We ran PBEsol+DMFT on tetragonal Y2PdCu3Ga4 in P-4m2 and found that its highest long-lived on-site d-electron moment in the paramagnetic (PM) phase is 0.018 Bohr magnetons, its largest instantaneous d-shell moment m_inst is 0.737 Bohr magnetons and its quasiparticle mass enhancement 1/Z is 1.003.
When NOBr in Pnma is calculated with HSE06+D3(BJ), the theoretical bandgap energy is 2.30 eV.
When moganite (SiO2) ([100] axis strained uniaxially by -1.5%) is calculated with r2SCAN, the strain energy is 0.982 meV atom⁻¹ and the longitudinal stress in uniaxial tension (+) or compression (−) is -1.296 GPa.
We ran rev-vdW-DF2 on rhombohedral Sn2Te3 in R-3m (ε_biax = +1.2% in the (0001) plane) and found that its electronic density of states near the Fermi level (within about 0.2 eV) is 0.563 states/eV per atom and its average in-plane stress (tensile positive) is 0.371 GPa.
We ran r2SCAN on Ti3Co3RuAl in C2221 and found that its formation energy is -0.59 eV atom⁻¹.
We ran PET-MAD-S 1.6 (machine-learned potential) on tetragonal Ag5Li3 in P4/mmm and found that its lowest zone-center optical phonon frequency (negative if imaginary) is 40.01 cm-1.
When triclinic C8H6Cl4 in P-1 is calculated with r2SCAN+D4, the mean atomic volume is 13.4 A^3/atom.
We ran PET-MAD-S 1.6 (machine-learned potential) on monoclinic GeSc2S4 in C2/m and found that its formation energy is -1.62 eV atom⁻¹.
When δ-MoN in P63mc (5 GPa) is calculated with PBEsol, the electronic density of states near the Fermi level (within about 0.4 eV) is 0.405 states/eV per atom.
When monoclinic Pd5AuAgIn5 in Cm is calculated with OFR2, the electronic density of states near the Fermi level (within about 0.4 eV) is 0.383 states/eV per atom.
We ran HSEsol on monoclinic C2H6Cl2SSe in P21 and found that its theoretical E_g (direct) is 3.943 eV.
When orthorhombic Hf2Mn2Zn in Immm is calculated with SevenNet-l3i5 (machine-learned potential) (remark: doubtful: it relaxed to a cell whose proportions differ from the given one's by over 8%), the mean atomic volume is 15.8 A^3/atom.
We ran AM05+U on tetragonal Sr2ZrTiO6 in P4/mmm and found that its mean atomic volume is 13.2 A^3/atom.
We ran r2SCAN on orthorhombic YCrO3 in Pnma ([100] axis strained uniaxially by -0.8%) (remark: not the ground state) and found that its net magnetization is 0.60 μB/atom.
Measurements on Ni (Fm-3m) find an ordered moment of 0.62 μB (for Ni, neutron scattering). We ran LDA on bcc Ni and found that its electronic density of states near the Fermi level (within about 0.2 eV) is 1.948 states/eV per atom, its average Fermi velocity is 2.479 10⁵ m/s, its electron spin polarization in an energy window around E_F is -42.49 %, its maximum local spin moment is 0.450 Bohr magnetons and its ΔE vs. FCC is 106.4 meV atom⁻¹.
We ran r2SCAN+rVV10 on Sr2CoGe in R3m (-2% uniaxial strain along [0001]) and found that its electronic density of states near the Fermi level (within about 0.2 eV) is 1.004 states/eV per atom, its strain energy is 1.847 meV atom⁻¹ and its longitudinal stress in uniaxial tension (+) or compression (−) is -0.948 GPa.